Calculations on K2ZnGeS4 (I-42m) (temperature: 300) with Boltzmann equation in r2SCAN yield a mean lattice thermal conductivity in r2SCAN at 300 K of 2.56 W/(m K), a lattice thermal conductivity in its worst direction at 300 K by the Boltzmann equation in r2SCAN of 1.45 W/(m K), a ratio of the best direction's lattice thermal conductivity to the worst's at 300 K by the Boltzmann equation in r2SCAN of 3.28, a mean width of the phonons, as a share of their frequency, at 300 K by the Boltzmann equation in r2SCAN of 3.15 % and a share of the lattice thermal conductivity that is tunnelling between modes at 300 K by the Boltzmann equation in r2SCAN of 6.40 %. Calculations on Ca1 O4 Sr1 (#12) with r2SCAN yield a formation energy of -2.1 eV/atom. Calculations on TlBi2 (P6/mmm) with optB86b-vdW yield a net magnetic moment of 0.0 μB/atom. Calculations on Ca1 Cu2 Ga1(210) surface (#33) with r2SCAN yield a work function of 3.4 eV. With r2SCAN, we obtain for Fe2 Ni1(105) surface (#139) a work function of 4.3 eV. With r2SCANh, we obtain for Ba1 S6 Sr1 Zr2 (#26) a formation energy of -2.1 eV/atom. Calculations on trigonal barium silicide with optB86b-vdW yield a formation energy of -0.4 eV/atom. Experiment gives BaSi2 (Pnma) a formation enthalpy of -140 kJ/mol (powder, Knudsen effusion vapour pressures). With r2SCAN, we obtain for V$_{2}$GaN MAX phase a net magnetic moment of 0.0 μB/atom. Calculations on C2 Mo1 Sc1 (#194) with PBEsol yield a density of 6.32 g/cm³, an energy above competing phases of -8 meV/atom and a states at Fermi level of 0.67 per eV per atom. Calculations on Ca1 Cu3 O12 V4 (#148) (double counting: fixed, kelvin: 600) with r2SCAN+DMFT at 600 K with a fixed double counting yield a magnetic ions' share of the states at the poorer edge of the gap by DMFT, taken as 0 if there is no gap or a wide band sets it of 0.00 %. With phonons at Γ and the response to a field (r2SCAN+rVV10), we obtain for Ba1 Bi1 Cd1 Na1 (#216) (temperature: 300, bands: hse06, carriers: holes, doping: 19) a static permittivity, as AMSET was given it of 49.5 and a polar phonon's effective energy of 11 meV. With Boltzmann equation in the hybrid HSE06, we obtain for K6CaCl8 (Fm-3m) (temperature: 300) a mean width of the phonons, as a share of their frequency, at 300 K by the Boltzmann equation in HSE06 of 5.28 %.